Calculated properties

rhombohedral MgAl2N2 (R-3m) by PET-OMat-S (machine-learned potential) → volume 11.4 Å³ per atom
orthorhombic TiRuO4 (Cmmm) by DFT (PBE) → volume 10.8 Å³ per atom
hexagonal Li18SbAs5 (P-62m) by AM05 → volume 16.6 Å³ per atom
orthorhombic tantalum(V) oxide (Ta2O5) (Cmmm) by DFT (PBEsol) → volume 13.8 Å³ per atom [expt.: Ta2O5 (Pmmm): volume 12.73 Å³/atom (diffraction)]
monoclinic Bi2InSbTeSe5 (Cm) by PET-OMat-S+D3(BJ) (machine-learned potential) → volume 28.3 Å³ per atom
LaFe2P2 (I4/mmm) by PET-OMat-S (machine-learned potential) → volume 15.9 Å³ per atom
La2LuScO6 (P3m1) by DFT (r2SCAN) → volume 14.2 Å³ per atom
monoclinic ordered Mg0.25Cd0.75S (P2_1/m) by SevenNet-0 (machine-learned potential) → volume 20.1 Å³ per atom